First-principles data

La2Rh3Zn (R-3m, No. 166) | r²SCAN | mean atomic volume: 18.9 A^3/atom
Y3C2 (R-3m, No. 166), under biaxial strain of +0.8% in the (11-20) plane | SevenNet-0 (machine-learned potential) | mean atomic volume: 21.1 A^3/atom
MgV5O12 (C2, No. 5), +2% axial strain in the [100] direction | HSE12s | mean atomic volume: 13.6 A^3/atom
SrO2 (strontium peroxide) (I4/mmm, No. 139), 12 GPa | GGA-PBEsol | mean atomic volume: 12.3 A^3/atom; vs experiment: SrO2 (I4/mmm) at ambient pressure: volume 13.76 Å³/atom (diffraction)